First-principles data

[GGA-PBEsol] LaPdSb (space group No. 216): lowest Γ-point phonon frequency excluding acoustic modes (imaginary reported as negative) = 114.0 cm⁻¹, optical anisotropy Δn (ne − no) = 0.000
[PET-MAD-S 1.6 (machine-learned potential)] Hf2N2O (space group I4/mmm): directionally averaged lattice thermal conductivity κL at 300 K = 17.77 W m⁻¹ K⁻¹, lattice contribution to the thermal conductivity normal to the c axis at 300 K = 21.84 W m⁻¹ K⁻¹, κL,c(300 K) = 9.652 W m⁻¹ K⁻¹, direction-averaged lattice contribution to the thermal conductivity at 300 K with every element isotopically pure = 17.85 W m⁻¹ K⁻¹
[MS1] BaMg₄Ge₃ (space group No. 123): near-Fermi-level density of states (DOS, window half-width ≈ 0.2 eV) = 0.118 states/eV per atom
[HSE] Ca₄PCl₅ (space group No. 12), on the lattice of Ca4PBr5: calculated band gap Eg = 3.13 eV
[r2SCAN+D3(BJ)] ZrSeTe (space group No. 186): calculated band gap Eg = 0.00 eV
[vdW-DF] HfVP (space group P-62m) (remark: doubtful: it includes the strain energy of another functional's geometry): enthalpy of formation = -0.86 eV/atom
[r²SCAN] Cs₃RbPd₂Se₄ (space group No. 5): volume = 32.0 A^3/atom
[DD-RSH-CAM] CaO, +3% uniaxial strain along [110]: calculated band gap Eg = 6.86 eV [measured: unstrained CaO (rocksalt, Fm-3m): band gap = 6.9 eV]
[HSE] BaCN2 (space group R-3m): calculated band gap Eg = 4.04 eV
[HSEsol] Ta₄ZnGeC₂ (space group No. 187): calculated band gap Eg = 0.00 eV
[GFN1-xTB (tight binding)] CoSi2 (space group I4/mcm), at 3 GPa: volume = 12.8 A^3/atom [measured: CoSi2 (Fm-3m) at ambient pressure: volume = 12.87 Å³/atom (diffraction)]
[GGA-PBEsol] HgZn₄Se₂Te₃ (space group No. 160), +2.4% uniaxial strain along [11-20], other dimensions held: strain-induced change in total energy = 3.726 meV per atom, stress along the uniaxial loading direction (positive for tension) = 1.849 GPa
[PBEsol+SOC] FePSe (space group No. 31): calculated band gap Eg = 0.00 eV
[r²SCAN] NbIr₇ (space group No. 225): near-Fermi-level density of states (DOS, window half-width ≈ 0.2 eV) = 0.765 states/eV per atom
[PET-OMat-S (machine-learned potential)] Hg₆SSe₅ (space group No. 156) (remark: without LO-TO splitting): highest phonon wavenumber at q = 0 (without LO–TO splitting) = 228 cm⁻¹
[HSE] SrZn₂P (space group No. 119) (remark: doubtful: it includes the strain energy of another functional's geometry): enthalpy of formation = -0.45 eV/atom
[HSE12] BeTe (space group No. 225): calculated band gap Eg = 0.00 eV [measured: BeTe (F-43m): band gap = 2.8 eV (indirect)]
[GGA-PBEsol] HfPd5 (space group Cmmm), on the lattice of TiPd5: lowest Γ-point phonon frequency excluding acoustic modes (imaginary reported as negative) = 126.8 cm⁻¹
[PET-MAD-S 1.6 (machine-learned potential)] Ge₃Si (space group No. 187): directionally averaged lattice thermal conductivity κL at 300 K = 38.86 W m⁻¹ K⁻¹, lattice contribution to the thermal conductivity normal to the c axis at 300 K = 44.14 W m⁻¹ K⁻¹, κL,c(300 K) = 28.31 W m⁻¹ K⁻¹, direction-averaged lattice contribution to the thermal conductivity at 300 K with every element isotopically pure = 43.71 W m⁻¹ K⁻¹
[GGA-PBEsol] LuInSi₂O₇ (space group No. 5): enthalpy of formation = -2.79 eV/atom
[mBEEF] Ag2TiCrS4 (space group P2/m) (remark: doubtful): volume = 20.6 A^3/atom
[Hartree-Fock] LiScNiSi (space group No. 216), +2.4% biaxial strain in the (001) plane, other dimensions held: strain-induced change in total energy = 10.31 meV per atom, mean in-plane stress σ∥ (positive = tensile) = 4.555 GPa
[r2SCAN+SOC] SnGe (space group P-3m1), at 2 GPa: near-Fermi-level density of states (DOS, window half-width ≈ 0.2 eV) = 0.188 states/eV per atom, mean magnitude of the group velocity on the Fermi surface = 4.515 10⁵ m/s
[SevenNet-l3i5+D3(BJ) (machine-learned potential)] HgIn₄As₄Te (space group No. 160): elastic stiffness c44 = 10.94 GPa, Poisson's ratio (Voigt–Reuss–Hill average) = 0.363, aggregate compressional wave velocity VP = 3.394 km/s, vt (polycrystal) = 1.575 km/s, θD from elastic constants = 170.5 K
[GGA-PBEsol] NaTiFeBiO₆ (space group No. 146): magnetic moment per atom = 0.20 μ_B/atom
[HISS] Ta₃Ni₂ (space group No. 139): calculated band gap Eg = 0.00 eV
[SevenNet-l3i5 (machine-learned potential)] Sr₃AlO (space group No. 221): volume = 28.1 A^3/atom
[r²SCAN] K₂LiInCl₆ (space group No. 164): mh* (harmonic average over directions) = 1.633 m₀, frequency of the highest optical mode at Γ in the computed cell = 353.4 cm⁻¹
[GGA-PBEsol] Cs₂NaTaTe₃Se (space group No. 8): volume = 38.7 A^3/atom
[LDA] Ge₃SSe₅ (space group No. 156): near-Fermi-level density of states (DOS, window half-width ≈ 0.2 eV) = 0.278 states/eV per atom
[SevenNet-l3i5 (machine-learned potential)] MgY₂S₃ (space group No. 164): lowest Γ-point phonon frequency excluding acoustic modes (imaginary reported as negative) = 102.2 cm⁻¹
[r²SCAN] Co₃Ir₃Ni₂Si₄ (space group No. 121): volumetric mass density = 10.35 g/cm³, average nearest-neighbor distance = 2.314 Å, a-axis length = 5.426 Å, c-axis lattice parameter = 10.71 Å, average distance from Ir to its 4 nearest neighbors = 2.377 Å, average distance from Co to its 4 nearest neighbors = 2.322 Å